InGa2Al3As4BiSb (space group Cm) / DFT-r2SCAN / crystallographic density Dx: 5.112 g/cm^3 / average distance from each atom to its closest neighbor: 2.517 angstrom / a: 15.58 angstrom / unit-cell edge length b: 4.185 angstrom / lattice parameter c: 10.00 angstrom / ∠(a, c) of the conventional cell: 105.9 deg
CsKH2I4 (space group I422), on the lattice of CsRbH2I4 / DFT-r2SCAN / theoretical band gap: 4.27 eV
Si2GeSn (space group R3m) / DFT-PBEsol / electronic density of states near the Fermi level (within about 0.2 eV): 0.083 states/eV per atom
YPd2B2C (space group I4/mmm) / DFT-r2SCAN / crystallographic density Dx: 7.332 g/cm^3 / average distance from each atom to its closest neighbor: 1.925 angstrom / a: 3.752 angstrom / lattice parameter c: 10.79 angstrom / average nearest-neighbor distance at the 4-coordinate Pd site: 2.242 angstrom [observed: a = 3.76 Å]